ZnP2 (zinc diphosphide) (Pna2_1) was studied in r2SCAN+rVV10, where its hole effective mass (harmonic mean over directions) equals 0.403 m0. When ZnP2 (P21/c) is measured, the hole mass is 4.27 m_e (along a, exciton reflectivity and transmission spectra). Within PBEsol, Co2GaY3 (P4/mmm) is found to have a lowest q = 0 optical phonon frequency ν_opt (minus sign if imaginary) of 65.84 cm⁻¹. GeNb (P2_13) was studied in r2SCAN, where its electrical resistivity at 300 K equals 29.0 μΩ-cm. Within r2SCAN+D3(BJ), Cl3IPt (C2/m) (-2.4% biaxial strain in the (001) plane) is found to have an E_strained − E_unstrained of 4.923 meV atom⁻¹ and an average of the two in-plane principal stresses (tension taken as positive) of -1.394 GPa. AsSe2Tl (R3m) was studied in PBEsol (remark: doubtful: the gap is so narrow that the bands may be inverted), where its hole effective mass (harmonic mean over directions) equals 0.306 m0. Within PBEsol, As2BaCu2Sr (P-3m1) is found to have a formation enthalpy of -0.79 eV per atom. Nowotny–Juza lithium zinc phosphide (-3% biaxial strain in the (111) plane, other dimensions held) was studied in DD-RSH-CAM, where its calculated minimum direct band gap equals 2.855 eV. Within PBEsol, IrRhCuGa (F-43m) is found to have a C44 of 134.6 GPa, a Poisson's ratio (Voigt–Reuss–Hill average) of 0.332, a longitudinal sound speed in the polycrystalline material of 5.147 km/s, a v_t (polycrystal) of 2.580 km/s and a Debye temperature (elastic) of 365.9 K.